How well do first-principles methods describe Ni(SCN)2 (C2/m)?

Formation energy. Measurements give 22.8 kcal/mol, or 0.141 eV/atom (formation enthalpy, 298 K). Calculations give 0.08 eV/atom with rVV10, 0.129 eV/atom with BEEF-vdW, 0.14 eV/atom with LDA, 0.08 eV/atom with optB88-vdW, 0.102 eV/atom with r2SCAN+rVV10 and 0.144 eV/atom with rev-vdW-DF2.

Curie-Weiss temperature. In the lab it is 29 K (from the magnetic susceptibility, on a powder). Calculations give 75 K with r2SCAN+rVV10.